First-principles data

We ran r2SCAN+rVV10 on tungsten hexaiodide (WI<sub>6</sub>) [#148] and found that its volume is 36.3 Å³/atom.
When ScTaS<sub>4</sub> [#10] is calculated with r2SCAN+rVV10, the volume is 21.2 Å³/atom.
When monazite neodymium vanadate is calculated with DFT-r2SCAN, the volume is 13.4 Å³/atom. In experiments on NdVO4 (I41/amd), the volume is 14.39 Å³/atom (diffraction).
We ran r2SCAN+rVV10 on ReO<sub>2</sub>N [#63] and found that its volume is 15.6 Å³/atom.
We ran r2SCAN+rVV10 on LiSn2As2 [R-3m] and found that its volume is 23.3 Å³/atom.
When Pt<sub>2</sub>TiS<sub>6</sub> [#162] is calculated with r2SCAN+rVV10, the volume is 19.4 Å³/atom.
We ran DFT-r2SCAN on PbV2O6 [R3m] and found that its volume is 12.7 Å³/atom.
When KNi<sub>2</sub>Se<sub>3</sub> [#166] is calculated with DFT-r2SCAN, the volume is 22.9 Å³/atom.
When NaIrO3 [R-3c] is calculated with DFT-r2SCAN, the volume is 10.8 Å³/atom.
When LaRhAlSi [#63] is calculated with DFT-r2SCAN, the volume is 20.0 Å³/atom.
When KTaTe<sub>2</sub> [#194] is calculated with HSE06+D3, the volume is 25.8 Å³/atom.
When Ca<sub>5</sub>Sn<sub>3</sub> [#140] is calculated with DFT-r2SCAN, the volume is 32.0 Å³/atom.
When Li<sub>3</sub>H<sub>2</sub>F [#71] is calculated with r2SCAN+rVV10, the volume is 8.0 Å³/atom.
We ran DFT-r2SCAN on ThSnSe [#129] and found that its volume is 26.7 Å³/atom.
When KYNi<sub>2</sub>P<sub>2</sub> [#194] is calculated with DFT-r2SCAN, the volume is 19.3 Å³/atom.
We ran r2SCAN+rVV10 on nitronium nitrate (nitrogen pentoxide) and found that its volume is 11.3 Å³/atom. When it is measured, the volume is 11.89 Å³/atom (diffraction).
We ran DFT-r2SCAN on GdCo2NiB2 [Cmmm] and found that its volume is 10.9 Å³/atom.
When BaSrBiTaO<sub>6</sub> [#4] is calculated with DFT-HSE06, the volume is 15.4 Å³/atom.
We ran DFT-r2SCAN on Li<sub>2</sub>PdSn<sub>2</sub> [#141] and found that its volume is 19.6 Å³/atom.
We ran r2SCAN+rVV10 on Co3InSnS2 [R-3m] and found that its volume is 15.2 Å³/atom.
When NaCdP [#129] is calculated with DFT-r2SCAN, the volume is 22.1 Å³/atom.
We ran DFT-r2SCAN on GdOsH<sub>4</sub> [#20] and found that its volume is 9.2 Å³/atom.
We ran r2SCAN+rVV10 on LiRuZnSb [#216] and found that its volume is 15.2 Å³/atom.
We ran DFT-r2SCAN on NaCu<sub>2</sub>Si<sub>2</sub> [#139] and found that its volume is 15.6 Å³/atom.
When Sr2Y5As5 [I4/mmm] is calculated with DFT-r2SCAN, the volume is 29.7 Å³/atom.
When SrCaTi<sub>2</sub>O<sub>6</sub> [#40] (without spin polarization) is calculated with r2SCAN+rVV10, the volume is 11.5 Å³/atom.
When SrCaAl<sub>4</sub>Se<sub>8</sub> [#89] is calculated with DFT-r2SCAN, the volume is 26.2 Å³/atom.
When tantalum oxide dichloride (TaOCl<sub>2</sub>) [#12] is calculated with DFT-HSE06, the volume is 23.1 Å³/atom.
We ran DFT-r2SCAN on YbNiPF [#129] and found that its volume is 14.2 Å³/atom.
We ran r2SCAN+rVV10 on Al<sub>2</sub>WO<sub>6</sub> [#162] and found that its volume is 9.2 Å³/atom.
When alpha-CsPbI3 [Pm-3m] is calculated with r2SCAN+rVV10, the volume is 49.3 Å³/atom. In the lab, CsPbI3 (Pnma) shows a volume of 44.51 Å³/atom (295 K, diffraction).
When bismuth selenoiodide (BiSeI) [#62] is calculated with r2SCAN+rVV10, the volume is 35.2 Å³/atom. Measurements on it find a volume of 32.34 Å³/atom (293 K, diffraction).